First-principles data

vdW-DF-cx run on B2 lanthanum antimonide finished: volume = 30.5 Å³/atom [experimental value: LaSb (Fm-3m): volume 34.17 Å³/atom (diffraction)]
mBEEF run on InNi4 [Immm], spins ferromagnetic (remark: doubtful: it includes the strain energy of another functional's geometry) finished: heat of formation = 0.02 eV/atom
r2SCAN run on Sc6AsN5 [P31m] finished: average electron effective mass = 1.04 m0
HSE06+D3(BJ) run on C₂₈H₃₀O₂S₂ [P1̄] (remark: doubtful: the cell isn't fully relaxed) finished: calculated Eg (direct) = 1.651 eV, directionally averaged hole effective mass (harmonic mean) = 2.407 m0
CHGNet 0.3.0+D3(BJ) (machine-learned potential) run on NiAs-type barium oxide, (112̄0) in-plane biaxial strain of -1.6% finished: elastic strain energy = 3.391 meV/atom, mean in-plane stress (negative in compression) = -1.643 GPa
HSE06 run on Al4N3P [Cm] (remark: doubtful: it includes the strain energy of another functional's geometry) finished: heat of formation = -1.05 eV/atom
GFN1-xTB (tight binding) run on Ga4TiO8 [C2/m], at 6 GPa finished: volume = 10.8 Å³/atom
PBEsol+SOC run on AuFe₂Ni₄Pd [P4/mmm] finished: net magnetic moment μ = 1.11 Bohr magnetons per atom
EAM (force field) run on Fe₄MgTi [F4̄3m], uniaxially strained by -0.5% along [111] finished: volume = 14.0 Å³/atom
BEEF-vdW run on Co₄GeLa₂N₂Si [Amm2], nonmagnetic calculation (remark: doubtful: it includes the strain energy of another functional's geometry) finished: ΔE vs. the FM-initialized calculation = 13.67 meV per Co atom
PBEsol run on SnGe2STe2 [P-3m1] finished: density of electronic states g(E) within roughly 0.2 eV on either side of the Fermi level = 0.032 states/eV per atom
r²SCAN+D3(BJ)-ATM run on thiourea (CH4N2S) phase VI [Pnma], at 3 GPa finished: directionally averaged hole effective mass (harmonic mean) = 1.625 m0
GAM run on NbTaW₅ [Fmm2] finished: heat of formation = -0.04 eV/atom
HSE12 run on Hf₂MgN [C2/m] finished: density of electronic states g(E) within roughly 0.2 eV on either side of the Fermi level = 0.325 states/eV per atom, Fermi-surface average of vF = 6.012 10⁵ m/s
LDA (VWN) run on YPtAu4 [F-43m] finished: density of electronic states g(E) within roughly 0.2 eV on either side of the Fermi level = 0.550 states/eV per atom
HSE06 run on CrF₆Ga [P3] finished: volume = 12.3 Å³/atom
r2SCAN run on CoIr₂Nb [Amm2] finished: density of electronic states g(E) within roughly 0.2 eV on either side of the Fermi level = 0.553 states/eV per atom, polycrystalline shear modulus in the Voigt-Reuss-Hill approximation = 165.9 GPa, modulus of elasticity (Hill average) = 421.9 GPa, Poisson's ratio from the Hill-averaged bulk and shear moduli = 0.272, polycrystalline longitudinal sound velocity = 5.760 km s⁻¹, transverse sound velocity vt of the polycrystalline aggregate = 3.225 km s⁻¹
r2SCAN run on CsH₃Sr [Pm3̄m], uniaxially strained by +2% along [001] finished: calculated band gap = 3.27 eV
HSE06 run on Br₆CaGe [Fm3̄m], lattice fixed to that of SrGeBr₆ finished: calculated band gap = 0.89 eV
EAM (force field) run on Al₄Mo₃W₂ [P3̄m1] finished: softest optical mode frequency at q = 0 (negative if unstable) = 90.08 cm^-1
EV93 run on C₅FeSe₅ [C2/c] finished: directionally averaged hole effective mass (harmonic mean) = 1.387 m0
rMS-RPBEl run on Al₃Cu₂Eu [P6/mmm] (remark: doubtful: it includes the strain energy of another functional's geometry) finished: heat of formation = -0.38 eV/atom
r2SCAN run on Al₃Ca₂Ga₅ [Amm2], (010) in-plane biaxial strain of +3% finished: volume = 21.2 Å³/atom
r2SCAN run on α-magnesium sesquicarbide, (001) in-plane biaxial strain of +1% finished: elastic strain energy = 1.597 meV/atom, mean in-plane stress (negative in compression) = 2.116 GPa
PBEsol run on Co₃Ni₂Pd₂ [C2/m] finished: density of electronic states g(E) within roughly 0.2 eV on either side of the Fermi level = 1.061 states/eV per atom, spin polarization P close to the Fermi level = -74.68 %, max. atomic spin moment ms = 1.850 μ_B
r2SCAN run on MoRh₈W₃ [P1̄] finished: density of electronic states g(E) within roughly 0.4 eV on either side of the Fermi level = 0.712 states/eV per atom, total-energy difference E − E(ordered Cm) = 0.070 meV/atom
PBEsol run on ramsdellite titanium dioxide [Pnma], uniaxial [001] strain of +2.4%, laterally clamped finished: elastic strain energy = 2.083 meV/atom, longitudinal stress in uniaxial tension (+) or compression (−) = 2.447 GPa
HSE06 run on gallium niobate (GaNbO₄) [C2/m], uniaxially strained by +0.75% along [100] finished: longest O–neighbour distance in the first coordination sphere = 2.185 Å, mean lateral strain ε_lat = -0.236 %
PBEsol run on Fe₇Ru [Fm3̄m] finished: net magnetic moment μ = 0.12 Bohr magnetons per atom
PET-OMAD-S (machine-learned potential) run on Au₂GaInTe₄ [I4̄2m] (remark: without LO-TO splitting) finished: highest Γ-point phonon frequency = 196 cm^-1
MACE-MPA-0 (machine-learned potential) run on As₂Au₄Mg [P4₂/mnm] finished: volume = 20.8 Å³/atom
PBEsol run on CsYbS2 [P63/mmc] finished: C33 = 97.95 GPa, C44 = 27.36 GPa, Poisson's ratio from the Hill-averaged bulk and shear moduli = 0.249, polycrystalline longitudinal sound velocity = 3.897 km s⁻¹, transverse sound velocity vt of the polycrystalline aggregate = 2.252 km s⁻¹, θD from elastic constants = 248.4 K